DFT results

PBE gives hexagonal hafnium ruthenium carbide Hf$_2$RuC [P6$_3$/mmc, hexagonal] (remark: doubtful: it includes the strain energy of another functional's geometry) a ΔE$_f$ of -0.6 eV per atom.

PBEsol gives tetragonal Ag-Sn compound AgSn$_3$ [I4/mmm, tetragonal] a ΔE$_f$ of 0.1 eV per atom.

LDA gives tetragonal Ti$_2$NbCN$_2$ [I4mm, tetragonal] (remark: doubtful: it includes the strain energy of another functional's geometry) a ΔE$_f$ of -1.8 eV per atom.

r²SCAN gives rhombohedral NaNSiO [R3m, rhombohedral] (remark: doubtful) a ΔE$_f$ of -0.7 eV per atom.

PET-OMat-S (machine-learned potential) gives Ta3NbC4 [P4/mmm] a ΔE$_f$ of -0.6 eV per atom.

PET-MAD-S 1.6+D3(BJ) (machine-learned potential) predicts that trigonal magnesium zinc selenide MgZnSe$_2$ [P3m1, trigonal] has a ΔE$_f$ of -1.1 eV per atom.

PBE predicts that L10 NiCu has a ΔE$_f$ of 0.0 eV per atom.

WC gives KBiS2 [R-3m] (remark: doubtful: it includes the strain energy of another functional's geometry) a ΔE$_f$ of -0.8 eV per atom.

LDA predicts that tetragonal indium gallium aluminum arsenide InGa$_2$AlAs$_4$ [I$\bar{4}$2m, tetragonal] has a ΔE$_f$ of -0.3 eV per atom.

r²SCAN+SOC predicts that hexagonal tantalum molybdenum nitride TaMoN$_2$ [P6$_3$/mmc, hexagonal] has a ΔE$_f$ of -0.9 eV per atom.

PET-OMAD-S (machine-learned potential) gives tetragonal tungsten germanide W$_2$Ge$_3$ [I4/mmm, tetragonal] a ΔE$_f$ of 0.1 eV per atom.

MACE-MPA-0 (machine-learned potential) predicts that rock-salt HfC [Fm-3m] has a ΔE$_f$ of -1.0 eV per atom. Experiment gives it a formation enthalpy of -208 kJ/mol (298 K).

PBE predicts that Ti3Ni2 [P-3m1] has a ΔE$_f$ of -0.1 eV per atom.

PBEsol gives Al3PSb2 [P3m1] a ΔE$_f$ of -0.2 eV per atom.

r²SCAN gives trigonal tantalum tungsten silicide TaWSi [P3m1, trigonal] a ΔE$_f$ of 0.3 eV per atom.

RPBE gives spinel-type lithium molybdate a ΔE$_f$ of -2.1 eV per atom. When Li2MoO4 (R-3) is measured, the formation enthalpy is -1520 kJ/mol, or -2.251 eV/atom (298.15 K, National Bureau of Standards evaluation of thermochemical measurements).

PET-OMAD-S (machine-learned potential) gives tetragonal mercury aluminum gallium sulfide HgAlGaS$_4$ [I$\bar{4}$, tetragonal] a ΔE$_f$ of -0.7 eV per atom.

MS2 gives tetragonal Sn$_2$GeSi [P$\bar{4}$m2, tetragonal] a ΔE$_f$ of 0.1 eV per atom.

LAK gives LiIrGa2 [Fm-3m] (remark: doubtful: it includes the strain energy of another functional's geometry) a ΔE$_f$ of -0.6 eV per atom.

r²SCAN predicts that VWCN [R3m] has a ΔE$_f$ of -0.4 eV per atom.

PET-OMat-S (machine-learned potential) predicts that orthorhombic Nb-W-Mo compound NbWMo$_2$ [Cmmm, orthorhombic] has a ΔE$_f$ of 0.0 eV per atom.

PET-OMat-S (machine-learned potential) gives rhombohedral In$_3$BN$_4$ [R$\bar{3}$m, rhombohedral] a ΔE$_f$ of 0.7 eV per atom.

revPBE predicts that trigonal Ag-Cu-Al compound Ag$_2$CuAl [P3m1, trigonal] (remark: doubtful: it includes the strain energy of another functional's geometry) has a ΔE$_f$ of 0.0 eV per atom.

SCAN gives cubic Sc-Ag-Sn compound ScAgSn [F$\bar{4}$3m, cubic] (remark: doubtful: it includes the strain energy of another functional's geometry) a ΔE$_f$ of -0.6 eV per atom.

PET-OMAD-S (machine-learned potential) gives cubic scandium lead selenide ScPb$_3$Se$_4$ [Pm$\bar{3}$m, cubic] a ΔE$_f$ of -0.7 eV per atom.

PET-OMAD-S (machine-learned potential) gives cubic Cu-Pd compound CuPd$_3$ [Pm$\bar{3}$m, cubic] a ΔE$_f$ of -0.1 eV per atom.

MACE-MPA-0 (machine-learned potential) predicts that trigonal WSiC$_2$ [P3m1, trigonal] has a ΔE$_f$ of 0.2 eV per atom.

PBE predicts that cubic Cd$_4$Se$_3$S [P$\bar{4}$3m, cubic] has a ΔE$_f$ of -0.6 eV per atom.

LDA predicts that tetragonal Ti-Ag-Ir compound TiAgIr$_2$ [P4/mmm, tetragonal] has a ΔE$_f$ of -0.3 eV per atom.

SCAN predicts that TiNiSi [F-43m] has a ΔE$_f$ of -0.8 eV per atom.

PBEsol predicts that orthorhombic indium gallium nitride In$_2$GaN$_3$ [Immm, orthorhombic] has a ΔE$_f$ of 0.1 eV per atom.

PBE predicts that trigonal HfWCN [P3m1, trigonal] has a ΔE$_f$ of -0.6 eV per atom.